First-principles data

monoclinic Be$_2$Cd$_2$Se$_3$Te in #5 / HSE06 / theoretical minimum direct band gap 2.450 eV
Na3GaTe4 in I-42m / r2SCAN / theoretical bandgap energy 0.00 eV
tetragonal Co-Ag-Ru compound Co$_4$AgRu$_5$ in #123 / r2SCAN / density of states N(E) averaged over approximately E$_F$ ± 0.2 eV 1.204 states/eV per atom / spin polarization near E$_F$ -0.82 % / largest on-site spin moment 1.542 Bohr magnetons
triclinic CH$_3$F$_2$NOS in #2, -2% biaxial strain parallel to (100) / HSE06+D3 / V/N 11.2 Å³/atom
Ta2SnO6 in C2/c, +2% uniaxial strain along [010], other dimensions held / r2SCAN+D3(BJ)-ATM / E$_{strain}$ 3.524 meV atom⁻¹ / uniaxial stress (tension positive) 4.340 GPa
HfO2 in Fm-3m, on the lattice of NpO2 / PET-OMat-S (machine-learned potential) / G$_{VRH}$ 52.76 GPa / modulus of elasticity (Hill average) 132.2 GPa / C$_{11}$ 334.8 GPa / C$_{12}$ -33.42 GPa / C$_{44}$ 14.61 GPa / Poisson's ratio (Voigt–Reuss–Hill average) 0.253; vs experimental value: unstrained HfO2 (P21/c): shear modulus 109.2 GPa (powder, sonic resonance at room temperature); unstrained HfO2 (monoclinic, P21/c): Young's modulus 240 GPa (298 K); unstrained HfO2 (phase not stated): Poisson's ratio 0.25 (bulk value)
monoclinic Ti$_3$SSe$_5$ in #8 / rev-vdW-DF2 / V/N 21.0 Å³/atom
AgAuZnSiS4 in I-4, -1% biaxial strain in the (001) plane / r2SCAN / V/N 20.4 Å³/atom
trigonal MgMoF$_6$ (magnesium molybdenum fluoride) in #163 / PBEsol / softest optical mode frequency at q = 0 (negative if unstable) 87.58 cm⁻¹
tetragonal Ru-Al compound Ru$_2$Al$_3$ in #139, -0.5% biaxial strain parallel to (001) / LDA / density of states N(E) averaged over approximately E$_F$ ± 0.2 eV 0.274 states/eV per atom
hexagonal KLuTe$_2$ (potassium lutetium telluride) in #194 / MACE-MPA-0 (machine-learned potential) / softest optical mode frequency at q = 0 (negative if unstable) 21.42 cm⁻¹
rhombohedral La-Ni compound La$_2$Ni$_{17}$ in #166, cell parameters taken from La$_2$Fe$_{17}$ / PBEsol / average nearest-neighbor distance 2.445 Å / average distance from the Ni site to its first coordination shell 2.502 Å
NaAg3HfTe4 in P-43m, +2.4% uniaxial strain along [001] / PBEsol0 / theoretical bandgap energy 2.90 eV
rhombohedral HgZn$_5$S$_4$Te$_2$ in #146 / r2SCAN / directionally averaged hole effective mass (harmonic mean) 0.338 m₀
orthorhombic Ga$_2$AlN$_2$P in #44, +1% biaxial strain parallel to (010) / LDA / E$_{strain}$ 2.379 meV atom⁻¹ / average of the two in-plane principal stresses (tension taken as positive) 2.992 GPa
rhombohedral Cr$_3$Zn$_3$O$_8$ (chromium zinc oxide) in #166, cell parameters taken from Mo$_3$Zn$_3$O$_8$ / r2SCAN / net magnetization 0.57 μ_B/atom
rhombohedral AlInS$_3$ (aluminum indium sulfide) in #160 / LDA / directionally averaged hole effective mass (harmonic mean) 0.534 m₀
CdSn5O6, sheet, +1.6% biaxial strain in its plane / WC (remark: doubtful) / E$_{vac}$ − E$_{CBM}$ 2.99 eV
MnP-type IrSi, ε_[010] = +4.5%, uniaxial / N12-SX / theoretical bandgap energy 0.00 eV
tetragonal Gd-Ag-In compound GdAg$_2$In in #123, P4/mmm site ordering, fraction of unlike pairs = 33% / HSE06 / density of states N(E) averaged over approximately E$_F$ ± 0.4 eV 0.388 states/eV per atom / spin polarization near E$_F$ 12.61 % / largest on-site spin moment 7.145 Bohr magnetons
monoclinic Cd$_3$Sn$_2$Se$_2$Te$_3$ in #12, +0.75% biaxial strain parallel to (001) / HISS / theoretical bandgap energy 0.00 eV
hexagonal BaCaNH in #186 / WC / energy at which optical absorption first reaches 10 per micrometre 2.073 eV / power reflection coefficient at 589 nm 31.15 % / refractive index at a wavelength of 589 nm 3.436 / optical extinction coefficient at a wavelength of 589 nm 0.533 / refractive index at a wavelength of 193 nm 1.665 / optical extinction coefficient at a wavelength of 193 nm 1.200
L12 FePd$_3$, opposite spins on successive (110) layers / PBEsol / V/N 14.0 Å³/atom
tetragonal Ba$_2$GaO$_4$ (barium gallium oxide) in #139 / r2SCAN+D4 / theoretical bandgap energy 0.00 eV
monoclinic Ge$_3$As$_2$Sb in #12, -1.5% biaxial strain parallel to (001) / r2SCAN+D3(BJ) / V/N 24.1 Å³/atom
ScCuO3 in R-3c / SevenNet-0 (machine-learned potential) / softest optical mode frequency at q = 0 (negative if unstable) -239.4 cm⁻¹
orthorhombic W$_3$MoSi$_8$ (tungsten molybdenum silicide) in #65, +2.4% biaxial strain parallel to (010) / r2SCAN / density of states N(E) averaged over approximately E$_F$ ± 0.4 eV 0.113 states/eV per atom / E$_{strain}$ 23.95 meV atom⁻¹ / average of the two in-plane principal stresses (tension taken as positive) 11.45 GPa
orthorhombic Ba$_2$Ga$_2$O$_5$ (barium gallium oxide) in #74 / mTASK / CBM effective mass 0.26 m₀
Ca4AgSnN2 in Amm2 / r2SCAN / lattice parameter along the a axis 4.963 Å / lattice parameter b 3.547 Å / lattice constant c 19.41 Å / ρ$_{calc}$ 4.032 g/cm^3 / average nearest-neighbor distance 2.487 Å / shortest Ca–neighbor distance in the first coordination shell 2.380 Å
1T-NbSe$_2$ / LDA / V/N 20.1 Å³/atom; vs experimental value: NbSe2 (P-6m2): volume 21.56 Å³/atom (diffraction)
ScRhCoSi2 in C2 / PBEsol (remark: doubtful: it relaxed to a cell whose proportions differ from the given one's by over 8%) / theoretical bandgap energy 0.00 eV
tetragonal CsFeSb (cesium iron antimonide) in #129 / TASK / net magnetization 0.00 μ_B/atom